Simulation summary

Compound & Space group & System & experiment & Theory & Atomic volume [Å^3/atom] \\
\hline
Au & - & +1.6% strain applied along the [001] axis & unstrained Au (Fm-3m): volume 16.88 Å³/atom (293 K, diffraction) & PET-OMat-S (machine-learned potential) & 17.9 \\
ordered AlP$_{0.5}$As$_{0.5}$ & P3m1, trigonal & biaxial ε$_{∥}$ = -1%, (0001) plane & - & r²SCAN & 21.4 \\